| Crystal | Symmetry | System | Method | Remark | Result | experimental value |
|---|---|---|---|---|---|---|
| rhombohedral Fe3Nb2Ni | R-3m | spins up-up-down | r2SCAN meta-GGA | - | density of states within about 0.2 eV of the Fermi level 1.163 states/eV per atom; spin polarisation near the Fermi level 10.04 %; largest spin moment on one atom 2.246 μB | - |
| tetragonal Fe6GeMn | P4/mmm | - | PBEsol+DMFT | - | largest lasting moment of a d shell in the paramagnet 2.364 μB; largest instantaneous moment of a d shell 2.886 μB | - |
| cubic Al2Ca6O | Fm-3m | - | vdW-DF3-opt1 | - | density of states within about 0.2 eV of the Fermi level 1.097 states/eV per atom | - |
| tetragonal AuBa5Zn4 | P4/mmm | - | HSE06 hybrid DFT | without LO-TO splitting | highest zone-center phonon frequency 97 cm⁻¹ | - |
| orthorhombic Al2Ga3InN6 | C222 | -1% biaxial strain in the (001) plane | r2SCAN meta-GGA | - | static dielectric constant 10 | - |
| tetragonal Cr5Ta4Ti | P4/mmm | - | r2SCAN-L | - | volume 15 Å³ per atom | - |
| WMoS2Se2 | R3m | - | r2SCAN+D3(BJ) | - | theoretical band gap 0.9 eV | WMoS2Se2 (alloy, P63/mmc): optical gap 1.74 eV (nanostructure, UV-Vis absorbance) |
| tetragonal Co3NiPd2Sn2 | P-4m2 | - | revTPSS | - | net magnetic moment 0.6 μB per atom | - |
| FeIn | P6/mmm | spins parallel | r2SCAN meta-GGA | - | theoretical band gap 0.0 eV | - |
| rhombohedral Mo5Ta3 | R32 | - | GGA-PBEsol | - | formation energy 0.0 eV per atom | - |
| Sc2Ir3PdSi4 | P-4m2 | on the lattice of La2Ir3PdSi4 | LDA+U+SOC | - | density of states within about 0.2 eV of the Fermi level 0.576 states/eV per atom | - |
| orthorhombic Bi2CaSr2 | Cmc21 | +2% biaxial strain in the (001) plane | r2SCAN meta-GGA | doubtful: it relaxed to a cell whose proportions differ from the given one's by over 8% | energy relative to the unstrained cell 3.629 meV/atom; mean in-plane stress, positive in tension 0.676 GPa | - |
| Ta4RuAu | P4/mmm | - | PET-OMat-S (machine-learned potential) | doubtful: it relaxed to a cell whose proportions differ from the given one's by over 8% | elastic constant C44 35.67 GPa; Poisson's ratio (Hill average) 0.438; longitudinal speed of sound in a polycrystal 3.785 km/s; transverse speed of sound in a polycrystal 1.261 km/s; elastic Debye temperature 164.3 K | - |
| monoclinic O6TaVZn | Cm | - | GGA-PBEsol | - | volume 12 Å³ per atom | - |
| NiWSe4 | P2/c | +1.5% uniaxial strain along [100], other dimensions held | DFT-LDA | - | density of states within about 0.4 eV of the Fermi level 0.678 states/eV per atom | - |
| tetragonal AlCuTi4 | P4/mmm | -1.5% biaxial strain in the (110) plane | r2SCAN meta-GGA | - | strain normal to the (110) plane 1.681 % | - |
| TaFeN4 | P21212 | - | PET-OMat-S (machine-learned potential) | - | volume 9 Å³ per atom | - |
| cubic HfIrLiSi | F-43m | - | GGA-PBEsol | - | hole mass (harmonic mean over directions) 0.660 m_e; shear modulus (Hill average) 85.10 GPa; Young's modulus (Hill average) 220.5 GPa; elastic constant C11 253.4 GPa; elastic constant C12 142.6 GPa | - |
| tetragonal GeIn3Mg4 | P4/mmm | - | HSE06 hybrid DFT | doubtful | density of states within about 0.2 eV of the Fermi level 0.317 states/eV per atom | - |
| orthorhombic InZr2 | Cmcm | - | r2SCAN meta-GGA | - | lowest optical phonon at the zone centre (negative if imaginary) 56.63 cm⁻¹ | - |
| MoRuIrO6 | P3m1 | -1.2% biaxial strain in the (0001) plane | PET-OMat-S (machine-learned potential) | - | volume 10 Å³ per atom | - |
| monoclinic C5FeS5 | C2/c | at 2 GPa | r2SCAN+rVV10 | - | volume 19 Å³ per atom | - |
| cubic CGaRu3 | Pm-3m | on the lattice of Co3GaC | MACE-MPA-0 (machine-learned potential) | - | shear modulus (Hill average) 251.6 GPa; Young's modulus (Hill average) 676.6 GPa; elastic constant C11 1193 GPa; elastic constant C12 493.9 GPa; elastic constant C44 201.3 GPa; Poisson's ratio (Hill average) 0.345 | - |
| trigonal FeIrPt6 | P-3m1 | on the lattice of Rh6FeIr | r2SCAN meta-GGA | - | density of states within about 0.4 eV of the Fermi level 1.077 states/eV per atom; spin polarisation near the Fermi level -13.00 %; largest spin moment on one atom 3.422 μB | - |